Computed values

| compound | space group | case | method | remark | result | lab value |
|---|---|---|---|---|---|---|
| ordered Ga0.25In0.75As0.75Sb0.25 | Cm | - | PET-OMat-S (machine-learned potential) | - | modulus of rigidity (Hill average) 25.93 GPa; polycrystalline Young's modulus (Hill) 65.72 GPa; isotropic Poisson ratio (VRH) 0.267; theoretical Vickers hardness (Hv, empirical model) 3.916 GPa; aggregate compressional wave velocity VP 3.918 km s⁻¹; aggregate shear-wave velocity VS 2.209 km s⁻¹ | - |
| cubic zinc(II) sulfide | - | uniaxial [001] strain of -2% | PET-MAD-S 1.6 (machine-learned potential) | - | atomic volume 19.5 Å3/atom | unstrained ZnS (F-43m): volume 20.51 Å³/atom (diffraction) |
| niobium tungsten vanadium carbide (Nb2WVC4) | Cm | - | PET-OMat-S (machine-learned potential) | - | atomic volume 10.8 Å3/atom | - |
| SrCu2SiS4 | I-42m | - | WC | - | calculated minimum direct energy gap 1.417 eV | SrCu2SiS4 (P31): smallest direct gap 3.4 eV (powder, diffuse reflectance) |
| intermetallic RhCd | P2_13 | - | HSE06 | - | calculated bandgap 0.00 eV | - |
| lithium thallium iodide (Li2TlI3) | P-4m2 | - | HSE06 | - | calculated minimum direct energy gap 3.987 eV | - |
| ordered K0.5Na0.5NbO3 | Pm | under biaxial strain of -2.25% in the (001) plane, other dimensions fixed | DD-PBE0 | - | calculated bandgap 3.77 eV | - |
| Fe2PbO4 | Fd-3m | - | v2-sregTM | not the ground state | magnetization M 1.31 μ_B/atom | - |
| intermetallic MnFeZn4 | P4/mmm | uniaxial [100] strain of +1.6% | PBEsol+SOC | - | DOS within ~0.2 eV of EF 0.562 states/eV per atom; maximum local spin moment 2.978 Bohr magnetons; highest atom-resolved orbital moment mL in absolute value 0.069 Bohr magnetons | - |
| LaGeN2F | Cmcm | uniaxial [100] strain of -2.4% | PBEsol+D3 | - | strain energy 3.303 meV per atom; axial stress under uniaxial loading (tensile positive) -2.939 GPa | - |
| NbTe2Br2 | P-1 | ε_biax = +3% in the (001) plane | r2SCAN+D3(BJ) | - | minimum optical phonon frequency ω_min at the Γ point (imaginary modes negative) 50.60 cm^-1 | - |
| InAl2B2N5 | Imm2 | +3% uniaxial strain along [001] | HSE06 | without LO-TO splitting | maximum zone-center phonon frequency (no LO-TO splitting) 959 cm^-1 | - |
| francium sodium chloride (Fr2Na3Cl5) | C2/m | - | PBEsol | - | orientationally averaged electronic relative permittivity εr,∞ 2.647; n_avg (long-wavelength limit, mean over directions) 1.627 | - |
| yttrium lutetium oxide (Y3LuO) | Pm-3m | - | SevenNet-l3i5 (machine-learned potential) | doubtful: the result may have an error that comes from the set-up or the analysis | ω_max(Γ) of the simulation cell 301.8 cm^-1 | - |
| ilmenite-type zinc metagermanate | R-3 | ε_biax = +3% in the (11-20) plane | RS-DDH | - | calculated minimum direct energy gap 4.906 eV | - |
| Nb2Pt | I4/mcm | - | rMS-RPBEl | - | DOS within ~0.2 eV of EF 0.868 states/eV per atom | - |